Simulation summary

Crystal & Space group & Case & Method & Remark & Result & experiment \\
\hline
CsHgAs$_{3}$O$_{6}$ & R3 & - & HSE06@PBE & - & calculated E$_{g}$ 2.74 eV & - \\
Cu$_{2}$Ag & C2/m & - & TM & doubtful: it includes the strain energy of another functional's geometry & total energy with respect to the P63/mmc structure -126.2 meV per atom & - \\
Ru$_{2}$Co$_{5}$Ni & I4/mmm & - & GGA-PBEsol & - & frequency of the lowest Γ-point optical mode (negative values denote imaginary frequencies) 103.0 cm⁻¹ & - \\
MoCo3 & P4/mmm & - & MACE-MPA-0 (machine-learned potential) & - & cell volume per atom 12.0 Å3/atom & MoCo3 (P63/mmc): volume 11.69 Å³/atom (diffraction) \\
CoCu$_{2}$ & P$\bar{3}$m1 & -3% biaxial strain in the (0001) plane & GGA-PBEsol & - & net spin moment 0.46 μ_B/atom & - \\
InGa3Tl4Se8 & P3m1 & - & MACE-MPA-0+D3(BJ) (machine-learned potential) & - & ΔE$_{f}$ -0.33 eV per atom & - \\
MoIr$_{7}$ & P$\bar{6}$m2 & - & PET-OMat-S (machine-learned potential) & - & C$_{44}$ 115.8 GPa; polycrystalline Poisson's ratio ν (Hill average) 0.297; polycrystalline longitudinal sound velocity 5.100 km/s; shear sound speed (polycrystalline) 2.741 km/s; Debye temperature (elastic) 372.8 K & - \\
HfGeN2O & Cc & -1.5% biaxial strain in the (001) plane, other dimensions held & evGW0@PBEsol & - & calculated E$_{g}$ 5.11 eV & - \\
MgZrPt & P$\bar{6}$2m & - & SevenNet-l3i5 (machine-learned potential) & - & frequency of the lowest Γ-point optical mode (negative values denote imaginary frequencies) 21.18 cm⁻¹ & - \\
SnMgSSe & - & atomically thin sheet, +0.75% biaxial strain in its plane & r²SCAN & - & frequency of the lowest Γ-point optical mode (negative values denote imaginary frequencies) 32.49 cm⁻¹ & - \\
AgNiS$_{2}$ & P6$_{3}$/mmc & - & rMS-RPBEl & - & calculated E$_{g}$ 0.00 eV & - \\
Ca$_{6}$Fe$_{2}$O & Fm$\bar{3}$m & - & r²SCAN & doubtful: the run may have ended in a false, metastable or unconverged electronic or spin state & density of states N(E) averaged over approximately E$_{F}$ ± 0.2 eV 1.467 states/eV per atom; spin polarization around the Fermi energy -65.64 %; maximum spin magnetic moment on a single atom 3.229 μB & - \\
PuF$_{3}$ (plutonium trifluoride) & P6$_{3}$/mmc & - & LDA+U & - & net spin moment 1.25 μ_B/atom & - \\
C$_{7}$H$_{6}$Cl$_{4}$N$_{2}$O$_{2}$ & Cc & at 8 GPa & r²SCAN+D3(BJ) & - & calculated minimum direct band gap 2.851 eV & - \\
Ir2CoAl3 & P4/mmm & - & r²SCAN & - & bulk modulus 229 GPa & - \\
ordered CaAuAs$_{0.5}$Sb$_{0.5}$ & P3m1 & +1% biaxial strain in the (0001) plane & r²SCAN & - & density of states N(E) averaged over approximately E$_{F}$ ± 0.2 eV 0.066 states/eV per atom; energy relative to the unstrained structure 2.945 meV per atom; average in-plane normal stress (+ tensile, − compressive) 1.963 GPa & - \\
FeNb$_{2}$S$_{6}$ & Cc & - & mTASK & - & net spin moment 0.01 μ_B/atom & - \\
ordered Hg$_{0.5}$Zn$_{0.5}$O & R$\bar{3}$m & -2.4% biaxial strain in the (10-10) plane & HSE & doubtful: a label or description may not fit the structure that was computed & calculated E$_{g}$ 2.48 eV & - \\
FeBi$_{2}$F$_{8}$ & C2/m & +1.5% biaxial strain in the (001) plane & r²SCAN & - & maximum spin magnetic moment on a single atom 3.539 μB; energy relative to the unstrained structure 2.144 meV per atom; average in-plane normal stress (+ tensile, − compressive) 1.583 GPa & - \\
WRuCu & I4mm & -1% biaxial strain in the (110) plane & MACE-MPA-0 (machine-learned potential) & - & cell volume per atom 13.6 Å3/atom & - \\
L10 FeNi & P4/mmm & -2.4% uniaxial strain along [001] & r²SCAN & - & density of states N(E) averaged over approximately E$_{F}$ ± 0.2 eV 0.597 states/eV per atom; avg. Fermi velocity v$_{F}$ 4.996 10⁵ m/s; spin polarization around the Fermi energy -51.94 %; maximum spin magnetic moment on a single atom 2.855 μB & unstrained Fe0.5Ni0.5 (alloy, Fm-3m): ordered moment 2.6 μB (for Fe, neutron diffraction and magnetometry) \\
TaVAl$_{6}$ & Cmmm & +2% biaxial strain in the (010) plane & r²SCAN & - & cell volume per atom 15.6 Å3/atom & - \\
BeZnHg4S2Se4 & Cm & - & PET-OMat-S (machine-learned potential) & - & frequency of the lowest Γ-point optical mode (negative values denote imaginary frequencies) 24.76 cm⁻¹ & - \\
CoAl$_{2}$Ge$_{2}$ & C2/m & - & GGA-PBEsol & - & calculated E$_{g}$ 0.00 eV & - \\
MgLaPtIn$_{3}$ & Pmma & - & GGA-PBEsol & - & cell volume per atom 22.6 Å3/atom & - \\
HfNbS3Te & P3m1 & +1.5% uniaxial strain along [1-100] & revTPSS & - & density of states N(E) averaged over approximately E$_{F}$ ± 0.2 eV 0.545 states/eV per atom & - \\
Mg$_{6}$RhPt$_{5}$ & Cmmm & - & r²SCAN & - & lattice parameter a 4.324 Å; lattice constant b 12.99 Å; c-axis length 6.504 Å; ρ$_{calc}$ 11.13 g/cm3; mean nearest-neighbour (NN) spacing 2.697 Å; shortest Mg–neighbor distance in the first coordination shell 2.690 Å & - \\
Ir3Cu7 & Cm & - & r²SCAN & doubtful: it includes the strain energy of another functional's geometry & ΔE$_{f}$ 0.09 eV per atom & - \\
ordered MgS$_{0.5}$Te$_{0.5}$ & Fdd2 & - & HSE & - & cell volume per atom 27.6 Å3/atom & - \\
Sc$_{2}$HfIn & P4/mmm & - & r²SCAN & - & bulk modulus 78 GPa & - \\
TiSiGe & Amm2 & -0.75% biaxial strain in the (010) plane & r²SCAN & - & cell volume per atom 15.0 Å3/atom & - \\
MoSe$_{2}$ (molybdenum diselenide) & P$\bar{6}$m2 & - & DD-RSH-CAM & - & calculated minimum direct band gap 2.036 eV; median photon energy of the optical transitions 4.495 eV & MoSe2 (P63/mmc): smallest direct gap 1.42 eV (bulk) \\